Hg4TeSe3 [Pm, monoclinic]; rVV10; average volume per atom: 30 Å³/atom
BiAlZn2O6 [R3, rhombohedral], -3% biaxial strain in the (11-20) plane; PET-OMat-S (machine-learned potential); average volume per atom: 11 Å³/atom
EuC2 [I4/mmm, tetragonal], +3% biaxial strain in the (001) plane; PET-OMat-S (machine-learned potential); average volume per atom: 18 Å³/atom [experiment: unstrained EuC2 (C2/c): volume = 18.70 Å³/atom (298 K, diffraction)]
KNCO [R3m, rhombohedral]; r²SCAN; average volume per atom: 20 Å³/atom
ZnAu2InBa [I-4m2, tetragonal]; r2SCAN-L; average volume per atom: 25 Å³/atom
Ti4CN3 [Cmmm]; GGA-PBEsol; average volume per atom: 9 Å³/atom
Al5HfTaTi [P4/mmm, tetragonal]; HSE06; average volume per atom: 17 Å³/atom
W2Ta2CN3 [P3m1, trigonal]; SCAN; average volume per atom: 10 Å³/atom
MgBe3Se3Te [Pmm2]; r²SCAN; average volume per atom: 21 Å³/atom
ZrPt6Si4 [P-6m2]; r2SCAN+SOC; average volume per atom: 15 Å³/atom
SrS2 [C2/c]; GGA-PBEsol; average volume per atom: 25 Å³/atom
rock-salt ZrN [Fm-3m], +1.6% biaxial strain in the (110) plane; OFR2; average volume per atom: 12 Å³/atom [experiment: unstrained ZrN (Fm-3m): volume = 11.99 Å³/atom (diffraction)]
PtTi6Te2 [P-62m, hexagonal]; PET-OMat-S (machine-learned potential); average volume per atom: 18 Å³/atom
WCs3O3F3 [R3, rhombohedral]; GGA-PBEsol; average volume per atom: 21 Å³/atom
CaSr4S5 [I4/mmm, tetragonal]; r2SCANh; average volume per atom: 27 Å³/atom
In6Sb3Te2Se [C2/m, monoclinic]; MACE-MPA-0 (machine-learned potential); average volume per atom: 29 Å³/atom
Pt3Mg3Ge [R-3m, rhombohedral]; AM05; average volume per atom: 17 Å³/atom
CuPt-ordered AlGaAs2, at 1 GPa; WC; average volume per atom: 23 Å³/atom
Pd2YCa [P4/mmm, tetragonal]; SG4; average volume per atom: 21 Å³/atom
Pd5Mn [P-62m, hexagonal]; PET-OMat-S (machine-learned potential) (remark: not the ground state); average volume per atom: 15 Å³/atom
LiMgP [P63mc]; r²SCAN; average volume per atom: 18 Å³/atom
HgZn2CdSeTe3 [Cm, monoclinic], +2% biaxial strain in the (001) plane; LDA; average volume per atom: 29 Å³/atom
LaAgOSe [P4/nmm]; PBEsol+D3; average volume per atom: 19 Å³/atom
MgRhNiIn [F-43m]; r2SCAN+rVV10; average volume per atom: 15 Å³/atom